Computed values

At the DFT (PBEsol) level, a (112̄0) slab of AlBNP [P3m1] (slab thickness = 9.5 Å) shows a CBM depth below vacuum of 3.52 eV.
According to vdW-DF-cx, a two-dimensional structure of SnZrSe₄ [P2/m] (thickness 1 layer) has a theoretical band gap of 0.00 eV.
According to PBE+D3(BJ), a Va_Mo (q = 0) center (site 3 of 4) in ordered MoS₁.₇₅Se₀.₂₅ [P3m1] (vs. pure elements, 48 atoms/cell) has a ΔE_f of 5.77 eV.
According to DFT (PBEsol), a (110) slab of LuNbO₄ (lutetium orthoniobate) [I4₁/amd] (slab thickness = 5.0 Å) has a CBM depth below vacuum of 3.74 eV.
According to DFT (PBE), a Va_Ce (q = 0) center in ZnAgCeAs₂ [P3m1] (vs. pure elements, 30 atoms/cell) has a ΔE_f of 2.89 eV.
According to PET-MAD-S 1.6 (machine-learned potential), a Va_Zr (q = 0) center in AgZr [R3̄m] (zirconium-rich, 32 atoms/cell) has a ΔE_f of 0.93 eV.
At the DFT (PBEsol) level, a B_C center (site 1 of 5) in ordered Sn₀.₂Si₀.₈C [P3m1] (dopant: B, 5%) (remark: doubtful) shows a total spin magnetic moment of the cell of 0.233 Bohr magnetons and a largest local magnetic moment (spin contribution) of 0.028 Bohr magnetons.
At the DFT (PBEsol) level, a (112̄0) slab of Sn₂SiGe₃ [P3m1] (d_slab = 4.2 Å, hydrogen termination) shows an excess energy per unit surface area vs. the bulk and free H₂ molecules of 0.310 J/m^2.
At the DFT (r2SCAN) level, a Hᵢ (q = 0) center in Al₂GaIn₃N₆ [P3m1] (36-atom host supercell) shows a largest displacement of a host atom of 0.499 Å.
At the PET-OMat-S (machine-learned potential) level, a (101̄0) slab of C14 Mn₂Sc [P6₃/mmc] (slab thickness = 4.2 Å) shows a surface energy γ of 1.72 J/m^2.
At the DFT (r2SCAN) level, a (0001) slab of TaGeSi [P3₂12] (slab thickness = 11.2 Å) (remark: doubtful: it includes the strain energy of another functional's geometry) shows a surface energy γ of 2.18 J/m^2.
At the DFT (PBE) level, a (101̄0) slab of ordered ZnS₀.₅Se₀.₅ [P6₃mc] (slab thickness = 6.8 Å) shows a theoretical direct band gap of 1.734 eV.
According to DFT (PBEsol), Bi substituting for Mo in KLaMoO4 [P4/nmm] (1 in 4) has a lattice parameter along the a axis of 3.971 Å, a unit-cell parameter c of 13.73 Å, an average distance from the impurity site to the 6 nearest atoms of 2.373 Å and a relative change in mean atomic volume of 6.657 %.
At the DFT (PBE) level, Be₄Ca₂AsP₃ [Cm] shows an atomic volume of 16.4 Å^3/atom.
According to DFT (PBE), a (112̄0) slab of HgBaO₂ [R3̄m] (slab thickness = 6.3 Å) has a surface energy γ of 0.37 J/m^2.
According to DFT (LDA), a (112̄0) slab of Ge₂SiC [R3m] (slab thickness = 3.5 Å) has a CBM depth below vacuum of 4.37 eV.
At the MACE-MPA-0 (machine-learned potential) level, Mn₂CaGe₂ [I4/mmm] shows an atomic volume of 17.5 Å^3/atom. Experiment gives it a volume of 18.92 Å³/atom (diffraction).
At the DFT (PBEsol) level, NbWC2 [P4/mmm] shows a calculated density of 11.78 g/cc, a mean nearest-neighbour distance of 2.192 Å, a Nb–neighbour distance averaged over the 6 closest atoms of 2.196 Å and a W–neighbour distance averaged over the 6 closest atoms of 2.196 Å.
At the PET-OMat-S+D3(BJ) (machine-learned potential) level, a Zn_Cu center (site 1 of 2) in GaInCu₂S₄ [I4̄] (1/8 substitution) shows a substitution energy of -0.11 eV.
At the DFT (r2SCAN) level, a Va_Y (q = 0) center in NbYBe₂Si₂ [P3̄m1] (vs. pure elements, 24 atoms/cell) shows a ΔE_f of 5.05 eV.
According to hybrid DFT (HSE06), a (112̄0) slab of SnGeSeTe [R3m] (slab thickness = 8.5 Å) has a theoretical direct band gap of 1.267 eV.
At the DFT (PBEsol) level, GaAl₅N₆ [C2/m] shows a CBM effective mass of 0.44 m_e.
At the MACE-MPA-0 (machine-learned potential) level, an I_Te center (next to 6 Ge) in Ge₂SbAuTe₅ [P3m1] (1/20 substitution) shows a substitution energy of -0.14 eV.
According to DFT (PBEsol), double perovskite AgKCs₂F₆ (remark: doubtful: the average over energy may be far from the value at the Fermi level itself, and can even change the other way) has a D(E) averaged from about 0.4 eV below to about 0.4 eV above E_F of 0.551 states/eV per atom.
According to DFT (r2SCAN), KNi2Se2 [I4/mmm] has an atomic volume of 19.9 Å^3/atom. As measured, it has a volume of 20.49 Å³/atom (diffraction).
According to hybrid DFT (HSE06), a (110) slab of rock-salt zinc monoxide [Fm3̄m] (slab thickness = 15.1 Å) has a CBM depth below vacuum of 4.50 eV. When ZnO (P63mc) is measured, the electron affinity is 4.2 eV.
At the vdW-DF-cx level, a neutral Ti-on-Si antisite (site 2 of 6) in HfZrTi2Si8 [Cm] (24-atom cell) shows a D(E) averaged from about 0.4 eV below to about 0.4 eV above E_F of 0.315 states/eV per atom.
According to PW91, a (010) slab of ordered Hf₀.₅Ti₀.₅Si [P2₁/m] (slab thickness = 9.2 Å) has a D(E) averaged from about 0.2 eV below to about 0.2 eV above E_F of 0.476 states/eV per atom.
According to DFT (PBE), a Si_N center (next to 3 Al and 1 Sc) in ordered Sc₀.₅Al₀.₅N [R3m] (1/14 substitution) has a total spin magnetic moment of the cell of 1 Bohr magnetons and a largest local magnetic moment (spin contribution) of 0.203 Bohr magnetons.
According to DFT (PBE), a Va_Si (q = 0) center (site 5 of 6) in Ge₃Si₆C [Cm] (vs. pure elements, 30 atoms/cell) (remark: doubtful: it includes the strain energy of another functional's geometry) has a ΔE_f of 1.97 eV.
At the DFT (PBEsol) level, Ni₇Co₂FeMn₂ [Pm] shows a magnetization M of 1.23 μB per atom.
At the MACE-MPA-0 (machine-learned potential) level, a (001) slab of MnP-type chromium(III) phosphide (slab thickness = 8.9 Å) shows a surface energy γ of 1.97 J/m^2.